DFT (r2SCAN) run on CdH₂(111) (Fm-3m), 8.8 Å thick layer finished: calculated band gap = 0.00 eV
AM05 run on aluminium oxide (Al₂O₃), (100)-oriented film, roughly 12 Å in thickness, outermost Al sites occupied by Sc (remark: doubtful) finished: calculated band gap = 3.41 eV
DFT (LDA) run on SnGeTe4, sheet finished: calculated band gap = 0.00 eV
r2SCAN+rVV10 run on Ti2MoWS8 (Pm) finished: calculated band gap = 0.00 eV
DFT (PBEsol) run on hexagonal lanthanum trichloride(0001) (P6₃/m), 8.8 Å thick layer finished: calculated band gap = 3.70 eV; vs experimental value: bulk LaCl3 (P63/m): band gap 7.0 eV
DFT (LDA) run on strontium magnesium tetrafluoride (SrMgF₄) (Cmc2₁), (010)-oriented surface, 14.7 Å thick layer finished: calculated band gap = 6.09 eV
DFT (PBEsol) run on InAl2P3 (I-4m2), (100) surface, 7.9 Å film finished: calculated band gap = 1.18 eV
GW (G₀W₀@PBE) run on NaLiCl₂ (P4/mmm) finished: calculated band gap = 8.07 eV
hybrid DFT (HSE06) run on AlIn3P2As2 (Pm) finished: calculated band gap = 1.04 eV
HSE06+D3(BJ) run on Lu₄S₅O (C2) finished: calculated band gap = 3.39 eV
revPBE run on BST 50/50 (BaSrTi₂O₆) (Fm-3m) finished: calculated band gap = 1.87 eV; vs experimental value: Ba0.5Sr0.5TiO3 (alloy, Pm-3m): optical gap 3.96 eV (film)
r2SCAN+rVV10 run on HfSSe (P2₁/m), 2D form, 1L finished: calculated band gap = 1.08 eV
DFT (PBEsol) run on BeOs₂Si, (110)-oriented film, ~8 Å thick, indexed on the ordered crystal's axes, outermost Be replaced by V finished: calculated band gap = 0.00 eV
DFT (PBE) run on HfZrSiGeO₈ (I-4m2) finished: calculated band gap = 4.40 eV
DFT (PBEsol) run on hafnium zirconate (HfZrO₄) (I4₁/a), (110)-oriented surface, 5.4 Å thick layer finished: calculated band gap = 2.90 eV
HSE06@PBE run on cubic boron nitride(110), 10.3 Å thick layer finished: calculated band gap = 3.96 eV; vs experimental value: bulk BN (zincblende, F-43m): band gap 6.4 eV (300 K, indirect)